DFT (r2SCAN) gives half-Heusler ZrPdSn an electronic dielectric permittivity εel (r2SCAN meta-GGA) of 18.20.
r2SCAN+rVV10 gives the (001) surface of Ag3BiTe4 (C2/m, no. 12) a γ_surf of 0.49 J/m^2.
DFT (r2SCAN) predicts that RuIn2 (P4/mmm, no. 123) has a shear modulus of 61 GPa and an E of 156 GPa.
DFT (r2SCAN) predicts that Mn17Fe12 (I-43m) has a maximum on-site magnetic moment of 3.74 Bohr magnetons, a volume magnetization μ0M of 0.18 T and an abs((N_↑ − N_↓)/(N_↑ + N_↓)) at EF of 5 %.
DFT (r2SCAN) predicts that AgIr7N16 (P1, no. 1) has a net magnetic moment μ of 0.00 Bohr magnetons per atom.
r2SCAN+U predicts that the (001) surface of B-phase vanadium(IV) oxide has a γ_surf of 0.58 J/m^2.
hybrid DFT (HSE06) predicts that BaMg2Sb2 (P-3m1, no. 164) has a calculated Eg (direct) of 2.11 eV.
r2SCAN, from the Fermi surface gives YCuSi (P63/mmc) a mean plasma frequency of 2.85 eV.
the Bethe-Salpeter equation (on r2SCAN's bands) gives Mg3SeS2 (Cc, no. 9) a S1 exciton binding energy (BSE) of 0.242 eV, an E(first bright exciton) − E(S1) of 0.000 meV, a splitting between the lowest singlet and the first non-dark singlet of 0.000 meV, a total oscillator strength per unit volume of the lowest-energy bright exciton of 0.79 per nm³, a lowest bright exciton oscillator strength for optimally polarised light of 2.4 per nm³ and a singlet–triplet energy gap ΔEST of 23.0 meV.
r2SCAN0 gives Ba16Zr7RuO32 (P4/mmm) a heat of formation of -3.29 eV atom⁻¹.
r2SCAN+U predicts that Bi2MnScO6 (C2/c, no. 15) has a theoretical density of 7.80 g/cm^3 and an energy relative to competing phases of 33 meV atom⁻¹.
Experimentally, CaGaO(BO3) (Ccc2) has a volume of 13.38 Å³/atom (diffraction). hybrid DFT (HSE06) predicts that CaGaO(BO3) (Ccc2, no. 37) has a volume per atom of 13.5 Å^3/atom.
DFT (r2SCAN) gives Hf32O (Pm-3m) (no spin) a heat of formation of -0.10 eV atom⁻¹.
HSEsol predicts that Sn6SiO8 (P6_3mc, no. 186) has a net magnetic moment μ of 0.00 Bohr magnetons per atom.
DFT (r2SCAN) predicts that Sn4GeTe4Se (R3m, no. 160) has a theoretical density of 6.11 g/cm^3, an energy relative to competing phases of 28 meV atom⁻¹ and a cohesive energy of 3.07 eV atom⁻¹.
DFT (r2SCAN) gives the (130) surface of DyHf4N6 (Cmcm, no. 63) a WF of 2.01 eV.
hybrid DFT (HSE06) gives Be2Sn2As3P (C2, no. 5) a calculated Eg (direct) of 1.52 eV and a calculated electronic band gap Eg with SOC included of 1.24 eV.
r2SCAN+rVV10 predicts that Pb2WO5 (C2/m, no. 12) has a compression modulus of 40 GPa.
derived from HSE06, and from the study of self-trapping (r2SCAN+rVV10, with the carrier's self-interaction removed), with any spin-orbit correction gives CuBC4N4 (P-43m) a calculated bandgap with any SOC correction, minus the depth of the hole polaron level of 3.99 eV.
RPA, on RPBE's structures gives the (0001) surface of CaYPd8B2 (P6/mmm, no. 191) a hydrogen adsorption energy in the random phase approximation of -0.44 eV.
DFT (r2SCAN) predicts that the (10-10) surface of V2SiC (P63/mmc) has a WF of 4.10 eV.
the study of a defect (r2SCAN, against HSE06's band edges) gives interstitial F in In4SnSe4 (Pa-3) a formation energy of the defect with the Fermi level at mid-gap, under growth conditions that favour it of 0.38 eV and a formation energy of the interstitial with the Fermi level at midgap, referenced to the pure element of -3.19 eV.
DFT (r2SCAN) gives half-Heusler TiCoSb (F-43m) a calculated Eg (direct) of 1.93 eV.
In experiments on Ag (Fm-3m), the density is 10.51 g/cm³ (99.9% Ag) and the cohesive energy is 284 kJ/mol (0 K). r2SCAN+rVV10 gives Ag (elemental silver) a theoretical density of 10.58 g/cm^3, a cohesive energy of 3.17 eV atom⁻¹ and a density of states at the Fermi level of 0.255 per eV per atom.
DFT (r2SCAN) gives the (111) surface of Ca3Ir4Ge4 (I-43m, no. 217) a γ_surf of 1.40 J/m^2.
DFT (r2SCAN) gives the (321) surface of Mg4PtCu (I422, no. 97) a γ_surf of 1.13 J/m^2.
DFT (r2SCAN) predicts that Ba3Bi2O (Pbam, no. 55) (ISPIN = 1) has a heat of formation of -1.66 eV atom⁻¹.
a search for surface states (r2SCAN+U+rVV10) gives Fe2TiO5 (iron(III) titanate) (Cmcm, no. 63) (face: (0 1 1)) a calculated energy gap at the crystal face of 2.42 eV.
Measurements on Sr2Sn (Pnma) find a density of 4.29 g/cm³ (NiSiTi type, X-ray diffraction). r2SCAN+rVV10 gives Sr2Sn (Pnma, no. 62) a theoretical density of 4.33 g/cm^3, an energy relative to competing phases of -68 meV atom⁻¹ and a cohesive energy of 3.22 eV atom⁻¹.
DFT (r2SCAN) predicts that Tm2O2(CN2) (P-3m1) has a heat of formation of -2.47 eV atom⁻¹.
DFT (r2SCAN) gives In3GeO6 (R-3, no. 148) a compression modulus of 161 GPa.
As measured, TiO2 (P42/mnm) has a volume of 10.39 Å³/atom (300 K, diffraction). r2SCAN+rVV10 gives rutile (titania) a volume per atom of 10.3 Å^3/atom.